Computed values

- intermetallic WNi (space group P4/mmm), neutral vacancy on the nickel sublattice, 32 atoms/cell: PBEsol near-Fermi-level density of states (DOS, window half-width ≈ 0.4 eV) 0.873 states/eV per atom
- rubidium hexachloroplumbate(IV) (space group Fm$\bar{3}$m), neutral vacancy on the rubidium sublattice, 36 atoms/cell: WC largest local magnetic moment (spin contribution) 0.041 μB
- yttrium gold germanide (YAuGe) (space group P6$_{3}$mc), (11$\bar{2}$0) surface plane, slab thickness = 9.0 Å: PBE IP 3.96 eV
- tin platinum sulfide (SnPtS$_{4}$) (space group P2/m): r2SCAN+rVV10 hole conductivity effective mass (directional harmonic mean) 0.505 m_0
- Ag12Sn3Sb (space group Pmm2), neutral Sn vacancy (site 1 of 3), 32-atom cell, from the pure elements: SevenNet-0 (machine-learned potential) E$_{f}$ 1.04 eV
- ordered GaP$_{0.2}$As$_{0.8}$ (space group Cm), silicon dopant on an arsenic site (site 1 of 2), 1 of 12 replaced: PET-OMat-S (machine-learned potential) substitution energy 1.08 eV
- Nb (space group Im-3m), (001) surface, 21.5 Å film: PBE E$_{vac}$ − E$_{F}$ 3.60 eV; vs observed: work function 4.02 eV (bcc, single crystal, (001) face)
- Na$_{2}$BiSbO$_{4}$ (space group C2): r2SCAN (remark: doubtful: it includes the strain energy of another functional's geometry) ΔH$_{f}$ -1.59 eV per atom
- ordered Mg$_{0.5}$Cd$_{0.5}$HfRe$_{2}$Fe$_{2}$ (space group P1): rev-vdW-DF2 magnetization M 0.32 Bohr magnetons per atom
- TiCo2Al (space group P4/mmm): PBE near-Fermi-level density of states (DOS, window half-width ≈ 0.4 eV) 0.583 states/eV per atom, spin polarization near the Fermi level 34.10 %, largest local magnetic moment (spin contribution) 0.537 μB; vs observed: TiCo2Al (Fm-3m): ordered moment 0.35 μB (for Co)
- B20 NiSi (space group P213): PBEsol cell length a 4.468 angstrom, density 6.461 g cm⁻³, average distance from each atom to its closest neighbor 2.342 angstrom, shortest nearest-neighbor distance 2.342 angstrom; vs observed: NiSi (Pnma): density 5.99 g/cm³
- half-Heusler ZrCoSb (space group F-43m), S substituting for Sb, 1 in 8: PBE (remark: doubtful: it includes the strain energy of another functional's geometry) substitution energy 0.81 eV
- MgScGaO4 (space group R3m), (11-20) surface, 4.9 Å film: PBEsol average distance from each atom to its closest neighbor 1.930 angstrom, geometric slab thickness excluding atomic radii 3.521 angstrom, shortest nearest-neighbor distance 1.858 angstrom
- CuCrS2 (space group R3m), neutral S interstitial, 28-atom cell: r2SCAN greatest distance moved by any host atom 0.621 angstrom
- (11$\bar{2}$0) AlB2-type CaGa$_{2}$ surface (space group P6/mmm), slab thickness = 6.5 Å: PBE average distance from each atom to its closest neighbor 2.790 angstrom, geometric slab thickness excluding atomic radii 4.609 angstrom, shortest nearest-neighbor distance 2.530 angstrom
- Cd2ZnS2Se (space group Imm2), (010) surface, 12.1 Å film: PBEsol+D3(BJ) (remark: doubtful: it includes the strain energy of another functional's geometry) surface formation energy 0.75 J/m^2
- (101) copper monoxide surface (space group P4$_{2}$/mmc), slab thickness = 10.1 Å: vdW-DF-cx (remark: doubtful: it includes the strain energy of another functional's geometry) surface formation energy 0.91 J/m^2
- In (space group Im-3m): PBE near-Fermi-level density of states (DOS, window half-width ≈ 0.2 eV) 0.475 states/eV per atom, average v$_{F}$ 14.47 10⁵ m/s
- ordered Sn$_{0.125}$Ge$_{0.875}$ (space group Pmm2), antimony dopant on a tin site, 1 of 4 replaced: LAK (remark: doubtful) near-Fermi-level density of states (DOS, window half-width ≈ 0.4 eV) 0.121 states/eV per atom
- intermetallic AgHgLi$_{6}$ (space group P4/mmm): r2SCAN (remark: doubtful: it includes the strain energy of another functional's geometry) energy of mixing ΔE$_{mix}$ (reference states: HgLi$_{3}$ and AgLi$_{3}$, both in space group Fm$\bar{3}$m) 6.066 meV/atom
- ordered Si$_{2.5}$Ge$_{0.5}$C$_{2}$ (space group Imm2): PBEsol ΔH$_{f}$ -0.01 eV per atom
- frankdicksonite (barium difluoride), (111) surface plane, slab thickness = 7.2 Å: LDA (remark: doubtful: it includes the strain energy of another functional's geometry) surface formation energy 0.41 J/m^2; vs observed: surface energy 0.28 J/m² ((111) face, cleavage)
- PbAs$_{2}$O$_{6}$ (space group P$\bar{3}$1m): PBEsol average volume per atom 12.8 Å³/atom
- WSSe (space group R3m), isolated sheet, 4 ML: PBE+D3(BJ) cleavage energy 0.67 J/m^2
- CGe$_{4}$Si$_{7}$ (space group Cm), neutral germanium self-interstitial, 36 atoms/cell: LDA near-Fermi-level density of states (DOS, window half-width ≈ 0.4 eV) 0.087 states/eV per atom
- rhenium ditelluride (space group Pa$\bar{3}$): PBE (remark: doubtful) near-Fermi-level density of states (DOS, window half-width ≈ 0.4 eV) 0.974 states/eV per atom
- BiSbS$_{3}$ (space group C2/m): PET-OMat-S+D3(BJ) (machine-learned potential) average volume per atom 24.0 Å³/atom
- (10$\bar{1}$0) hcp hafnium metal surface, slab thickness = 8.3 Å: PBE E$_{vac}$ − E$_{F}$ 3.86 eV; vs observed: Hf (P63/mmc): work function 3.53 eV (thermionic)
- yttrium bismuth oxide (Y$_{2}$BiO$_{2}$) (space group I4/mmm), neutral yttrium self-interstitial, 25 atoms/cell: PBE near-Fermi-level density of states (DOS, window half-width ≈ 0.4 eV) 0.191 states/eV per atom
- ScNi3 (space group Pm-3m), Co substituting for Ni, 4.17% Co: PBEsol cell length a 3.653 angstrom, average distance from the dopant site to its 12 nearest neighbors 2.581 angstrom, lattice volume change on a per-atom basis -0.108 %
- K4Ag2SbAs (space group Amm2): PBE bulk modulus K 18 GPa
- manganese aluminum antimonide (Mn$_{2}$AlSb) (space group P2$_{1}$), (001) surface plane, slab thickness = 14.8 Å: PBE magnetization M 1.26 Bohr magnetons per atom